Q: What does DFT (PBEsol) give for ordered Zr0.5Ti0.5Se2 (P-4m2, No. 115) (at 0.5 gigapascals)?
A: The a is 4.493 Å, the cell length c is 6.495 Å, the crystallographic density Dx is 5.762 g/cm³, the average nearest-neighbour interatomic distance is 2.612 Å, the d_min(Ti–first shell) is 2.580 Å and the maximum distance from Ti to its first-shell neighbors is 2.580 Å.

Task: estimate the PBE+D3(BJ) result for CrO3 (Ama2).
Answer: a 5.749 Å, unit-cell parameter b 8.478 Å, cell length c 4.783 Å, crystallographic density Dx 2.849 g/cm³ and average nearest-neighbour interatomic distance 1.626 Å
When it is measured, a = 5.743, b = 8.557, c = 4.789 Å (diffraction, on the paper's own axes) and the density is 2.74 g/cm³.

Q: What does DFT (PBE) give for CoRuSn2 (P2_1, No. 4) ((010) in-plane biaxial strain of +1%)?
A: The a is 5.172 Å, the unit-cell parameter b is 5.101 Å, the cell length c is 5.196 Å, the crystallographic density Dx is 9.628 g/cm³, the average nearest-neighbour interatomic distance is 2.648 Å and the d_min(Ru–first shell) is 2.664 Å.

Q: What does DFT (PBEsol) give for CCrNTi (Cm, No. 8) ((001) in-plane biaxial strain of +2.4%)?
A: The a is 5.183 Å, the unit-cell parameter b is 3.062 Å, the cell length c is 4.997 Å, the crystallographic density Dx is 5.634 g/cm³, the average nearest-neighbour interatomic distance is 2.079 Å and the d_min(Cr–first shell) is 2.052 Å.

Task: estimate the DFT (PBE) result for ZrMoMn (Amm2).
Answer: a 8.364 Å, unit-cell parameter b 5.237 Å and cell length c 9.021 Å

Q: What does DFT (PBE) give for In4AsN3 (P-43m) (+1.5% uniaxial strain along [111])?
A: The a is 5.338 Å, the crystallographic density Dx is 6.291 g/cm³, the average nearest-neighbour interatomic distance is 2.280 Å, the d_min(N–first shell) is 2.241 Å, the maximum distance from N to its first-shell neighbors is 2.257 Å and the mean lateral strain ε_lat is -0.396 %.

Task: estimate the DFT (PBEsol) result for Ge2NaZn2 (I4/mmm, No. 139) (under uniaxial strain of -1% in the [001] direction).
Answer: a 4.185 Å, cell length c 10.60 Å, crystallographic density Dx 5.347 g/cm³, average nearest-neighbour interatomic distance 2.630 Å, d_min(Na–first shell) 3.200 Å and maximum distance from Na to its first-shell neighbors 3.377 Å

Task: estimate the DFT (PBE) result for ordered ZnSn0.5Ge0.5O3 (R3, No. 146) (at 8 gigapascals).
Answer: a 5.154 Å, cell length c 13.75 Å, crystallographic density Dx 6.586 g/cm³, average nearest-neighbour interatomic distance 1.950 Å, d_min(O–first shell) 1.889 Å and maximum distance from O to its first-shell neighbors 2.239 Å

Q: What does DFT (PBEsol) give for CaGe2Ni2 (I4/mmm, No. 139)?
A: The a is 4.029 Å, the cell length c is 9.919 Å, the crystallographic density Dx is 6.243 g/cm³ and the average nearest-neighbour interatomic distance is 2.494 Å.

Task: estimate the DFT (PBE) result for AgCu2Ni (P2/m, No. 10).
Answer: a 4.526 Å, unit-cell parameter b 2.701 Å, cell length c 4.548 Å, crystallographic density Dx 9.248 g/cm³, average nearest-neighbour interatomic distance 2.635 Å and lattice parameter β (conventional cell) 108.5 °

Q: What does DFT-LDA give for Co3GeSi2Ti3 (P-6, No. 174) (under uniaxial strain of +2.4% in the [1-100] direction)?
A: The a is 6.065 Å, the cell length c is 3.594 Å, the crystallographic density Dx is 6.607 g/cm³, the average nearest-neighbour interatomic distance is 2.379 Å, the d_min(Si–first shell) is 2.290 Å and the maximum distance from Si to its first-shell neighbors is 2.572 Å.

Q: What does DFT (PBEsol) give for ordered W0.5Mo2.5CrN4 (Cm, No. 8)?
A: The a is 9.732 Å, the unit-cell parameter b is 5.613 Å, the cell length c is 5.511 Å, the crystallographic density Dx is 9.706 g/cm³, the average nearest-neighbour interatomic distance is 2.076 Å and the lattice parameter β (conventional cell) is 90.17 °.

Task: estimate the DFT (PBEsol) result for ordered In0.5Ga0.5N (P-4m2, No. 115) ((001) in-plane biaxial strain of +1%).
Answer: a 3.370 Å, cell length c 4.725 Å, crystallographic density Dx 6.577 g/cm³, average nearest-neighbour interatomic distance 2.020 Å, d_min(N–first shell) 1.980 Å and maximum distance from N to its first-shell neighbors 2.143 Å

Task: estimate the DFT (PBE) result for INa3O (Pm-3m, No. 221).
Answer: a 4.739 Å, crystallographic density Dx 3.306 g/cm³, average nearest-neighbour interatomic distance 2.566 Å, d_min(Na–first shell) 2.369 Å and maximum distance from Na to its first-shell neighbors 2.369 Å
As measured, it has a = 4.689 Å (295 K, powder X-ray diffraction).

Task: estimate the DFT (PBEsol) result for ordered Ge2.5Si0.5N4 (R-3m, No. 166).
Answer: a 5.767 Å, cell length c 14.10 Å, crystallographic density Dx 6.174 g/cm³, average nearest-neighbour interatomic distance 1.907 Å, d_min(Ge–first shell) 1.873 Å and maximum distance from Ge to its first-shell neighbors 1.992 Å

Task: estimate the DFT (PBEsol) result for Ca2Pb3Sn3 (P-4m2, No. 115) ((001) in-plane biaxial strain of +0.75%).
Answer: a 4.829 Å, cell length c 9.442 Å, crystallographic density Dx 7.979 g/cm³, average nearest-neighbour interatomic distance 3.365 Å, d_min(Sn–first shell) 3.353 Å and maximum distance from Sn to its first-shell neighbors 3.415 Å

Task: estimate the DFT (PBE) result for ordered Ge0.75Si0.25O2 (P2/m, No. 10).
Answer: a 4.417 Å, unit-cell parameter b 2.854 Å, cell length c 8.860 Å, crystallographic density Dx 5.559 g/cm³, average nearest-neighbour interatomic distance 1.854 Å and lattice parameter β (conventional cell) 90.40 °

Q: What does DFT (PBE) give for PtW (P4/mmm, No. 123) (under uniaxial strain of -1.5% in the [110] direction)?
A: The a is 2.730 Å, the cell length c is 4.167 Å, the crystallographic density Dx is 20.27 g/cm³, the average nearest-neighbour interatomic distance is 2.730 Å, the d_min(Pt–first shell) is 2.730 Å and the maximum distance from Pt to its first-shell neighbors is 2.856 Å.

Task: estimate the DFT (PBEsol) result for Hf3N8Nb5 (Pmm2, No. 25).
Answer: a 3.016 Å, unit-cell parameter b 10.94 Å, cell length c 5.231 Å, crystallographic density Dx 10.70 g/cm³ and average nearest-neighbour interatomic distance 2.199 Å

Task: estimate the DFT (PBEsol) result for C5GeSi5Sn (Pm, No. 6).
Answer: a 5.747 Å, unit-cell parameter b 3.141 Å, cell length c 8.252 Å, crystallographic density Dx 4.368 g/cm³, average nearest-neighbour interatomic distance 1.956 Å and lattice parameter β (conventional cell) 91.22 °

Task: estimate the PBE+U result for perovskite samarium chromite.
Answer: a 5.627 Å, unit-cell parameter b 7.746 Å and cell length c 5.405 Å
As measured, SmCrO3 (Pnma) has a = 5.501, b = 7.645, c = 5.368 Å (polycrystal, 295 K, powder X-ray diffraction, on the paper's own axes).

Q: What does DFT (PBEsol) give for CoFeMn (P3m1, No. 156) (under uniaxial strain of +0.8% in the [11-20] direction)?
A: The a is 2.421 Å, the cell length c is 5.943 Å, the crystallographic density Dx is 9.296 g/cm³, the average nearest-neighbour interatomic distance is 2.402 Å, the d_min(Fe–first shell) is 2.392 Å and the maximum distance from Fe to its first-shell neighbors is 2.456 Å.

Task: estimate the DFT (PBEsol) result for ordered NiGe0.5Si0.5 (P2_1/m, No. 11) ((001) in-plane biaxial strain of +1.2%).
Answer: a 5.291 Å, unit-cell parameter b 3.411 Å, cell length c 5.594 Å, crystallographic density Dx 7.173 g/cm³, average nearest-neighbour interatomic distance 2.300 Å and d_min(Si–first shell) 2.274 Å

Q: What does DFT (PBE) give for C6Si5Sn (Cm, No. 8) ((001) in-plane biaxial strain of -1%)?
A: The a is 5.451 Å, the unit-cell parameter b is 9.441 Å, the cell length c is 5.503 Å, the crystallographic density Dx is 4.113 g/cm³, the average nearest-neighbour interatomic distance is 1.900 Å and the d_min(C–first shell) is 1.858 Å.

Q: What does DFT (PBE) give for Co3Li2NiO8 (R3m, No. 160) (at 3 gigapascals)?
A: The a is 5.640 Å, the cell length c is 13.96 Å, the crystallographic density Dx is 4.890 g/cm³, the average nearest-neighbour interatomic distance is 1.867 Å, the d_min(Li–first shell) is 1.894 Å and the maximum distance from Li to its first-shell neighbors is 2.013 Å.

Q: What does DFT (PBE) give for Fe2HfMgPt2 (Imm2, No. 44) ((001) in-plane biaxial strain of +2%)?
A: The a is 4.926 Å, the unit-cell parameter b is 5.487 Å, the cell length c is 7.133 Å, the crystallographic density Dx is 12.14 g/cm³, the average nearest-neighbour interatomic distance is 2.638 Å and the d_min(Pt–first shell) is 2.560 Å.

Q: What does DFT (PBEsol) give for Ga4Al2PAs5 (P3m1)?
A: The a is 3.970 Å, the cell length c is 19.64 Å, the crystallographic density Dx is 4.576 g/cm³ and the average nearest-neighbour interatomic distance is 2.427 Å.

Task: estimate the DFT-LDA result for ordered MgGe0.5Si0.5N2 (Pc, No. 7).
Answer: a 5.049 Å, unit-cell parameter b 5.352 Å, cell length c 8.212 Å, crystallographic density Dx 3.889 g/cm³, average nearest-neighbour interatomic distance 1.832 Å and lattice parameter β (conventional cell) 127.8 °

Task: estimate the DFT (PBE) result for ordered Ga0.5Al0.5P0.75As0.25 (Cm, No. 8) (under uniaxial strain of +1.5% in the [001] direction).
Answer: a 14.61 Å, unit-cell parameter b 3.907 Å, cell length c 6.897 Å, crystallographic density Dx 3.455 g/cm³, average nearest-neighbour interatomic distance 2.401 Å and d_min(Ga–first shell) 2.401 Å

Q: What does DFT (PBEsol) give for β-cristobalite silicon dioxide (Fd-3m, No. 227) (under uniaxial strain of +2.4% in the [111] direction)?
A: The a is 7.464 Å, the crystallographic density Dx is 1.921 g/cm³, the average nearest-neighbour interatomic distance is 1.615 Å, the d_min(Si–first shell) is 1.612 Å, the maximum distance from Si to its first-shell neighbors is 1.627 Å and the mean lateral strain ε_lat is -0.642 %.
In experiments on unstrained SiO2 (high cristobalite, Fd-3m), a = 7.13 Å (high-temperature cubic phase). In experiments on unstrained SiO2 (β-cristobalite, Fd-3m), the density is 2.2 g/cm³.

Task: estimate the DFT (PBE) result for Na2O3Pt (Fddd, No. 70) ((001) in-plane biaxial strain of -3%).
Answer: a 6.272 Å, unit-cell parameter b 8.798 Å, cell length c 19.39 Å, crystallographic density Dx 7.177 g/cm³, average nearest-neighbour interatomic distance 2.135 Å and d_min(O–first shell) 2.060 Å
In the lab, Na2O3Pt (Fddd) shows a = 6.282, b = 9.062, c = 18.838 Å (diffraction, on the paper's own axes).

Q: What does r2SCAN meta-GGA give for BaFe2O8P2 (P-1, No. 2) (under uniaxial strain of +0.8% in the [010] direction) (remark: doubtful: the cell's symmetry or starting geometry may have kept it from a lower structure)?
A: The a is 4.857 Å, the cell length c is 8.354 Å, the crystallographic density Dx is 4.552 g/cm³, the average nearest-neighbour interatomic distance is 1.717 Å, the d_min(Ba–first shell) is 2.852 Å and the maximum distance from Ba to its first-shell neighbors is 3.571 Å.